Computed values

AlOCl (Pmmn, #59) was studied in HSE06, where its volume per atom equals 17 Å3/atom. In experiments on it, the volume is 16.71 Å³/atom (diffraction). Within r2SCAN+rVV10, Mg$_{7}$Si$_{4}$O$_{14}$(OH)$_{2}$ (C2, #5) is found to have a cohesive energy (E$_{c}$) of 5.73 eV/atom.